DFT (r2SCAN) gives CaCdBi (I4/mmm, no. 139) a density of states N(E) averaged over approximately EF ± 0.2 eV of 0.223 states/eV per atom. hybrid DFT (HSE06) gives MgZnO₂ (P4̄m2, no. 115) (-1% biaxial strain in the (001) plane) a calculated direct band gap of 3.433 eV. Experiment gives MgZnO2 (alloy, P63mc) a band gap of 4.5 eV (film). PET-OMat-S (machine-learned potential) gives Rb₂HgSiSe₄ (I4̄2m, no. 121) a formation energy of -0.75 eV/atom. DFT (PBEsol) gives TaNO (C2/m, no. 12) (+1.2% biaxial strain in the (100) plane) an average volume per atom of 13.5 Å³ per atom. Measurements on unstrained TaNO (C2/m) find a volume of 13.51 Å³/atom (diffraction). hybrid DFT (HSE06) predicts that MgCdZnTeSe₂ (C2, no. 5) has a formation energy of -0.91 eV/atom. DFT (LDA) gives CuAg₂C₃N₃S₃ (Cm, no. 8) a calculated direct band gap of 2.190 eV. DFT (PBEsol) gives SmSb₂O₄Br (P4/mmm, no. 123) a bulk modulus of 77 GPa. GW (G0W0@r²SCAN) gives Ga₂AlPAs₂ (Imm2, no. 44) a calculated direct band gap of 2.186 eV. hybrid DFT (HSE06) predicts that BaRuIrGe₂ (I4̄m2, no. 119) has a formation energy of -0.67 eV/atom. vdW-DF-cx gives Li₄CuBr₅ (R3m, no. 160) a hole conductivity effective mass (directional harmonic mean) of 1.148 m₀. hybrid DFT (HSE06) predicts that Ca₂TaN₃ (C2/c, no. 15) has a formation energy of -1.30 eV/atom. DFT (r2SCAN) gives Mg₄GeSn (R3̄m, no. 166) (remark: without LO-TO splitting) a highest optical phonon frequency at Γ of 275 cm⁻¹. rSCAN predicts that CsRbCaI4 (I4mm) has an average volume per atom of 50.8 Å³ per atom. PET-OMAD-S (machine-learned potential) predicts that Sr2FeH6 (Fm-3m) has a Voigt–Reuss–Hill shear modulus of 31.24 GPa, an aggregate Young's modulus Y (VRH) of 77.37 GPa, a single-crystal elastic constant C11 of 99.11 GPa, a single-crystal elastic constant C12 of 24.40 GPa, a single-crystal elastic constant C44 of 27.72 GPa and a Poisson's ratio (Voigt–Reuss–Hill average) of 0.238. DFT (r2SCAN) predicts that Ta4GaGeC2 (P-6m2) has a ρ(300 K) of 22.6 μΩ·cm. DFT (PBEsol) gives Mg₂SSe (I4₁/amd, no. 141) (at 2 GPa) an average volume per atom of 18.3 Å³ per atom. DFT (r2SCAN) gives Cu₃Zr₂TiN₆ (C2/m, no. 12) an average distance from the Cu site to its 6 nearest neighbors of 2.318 Å. r²SCAN+SOC predicts that CoV (Pm3̄m, no. 221) has a magnetization M of 0.98 μB per atom. vdW-DF predicts that Ca₂AuAs (Fm3̄m, no. 225) has a calculated direct band gap of 0.307 eV. DFT (PBEsol) gives CsZn₄P₂As (P4/mmm, no. 123) a bulk modulus of 43 GPa. DFT (LDA) gives Ba₂TeCl₂ (P3̄m1, no. 164) a formation energy of -2.59 eV/atom. DFT (PBEsol) gives Be₂C₃ (Pnnm, no. 58) (+2.4% uniaxial strain along [010]) an E(ε) − E(0) of 2.952 meV per atom and a tension-positive uniaxial stress of 4.815 GPa. DFT (PBEsol) predicts that YScInN₃ (P3m1, no. 156) (-1.5% biaxial strain in the (10-10) plane) has an E(ε) − E(0) of 7.188 meV per atom and an average in-plane stress (σxx + σyy)/2 (tensile > 0) of -6.054 GPa. DFT (r2SCAN) predicts that BaZrN₂ (P4/nmm, no. 129) (at 8 GPa) has a volume strain εV of -6.353 %.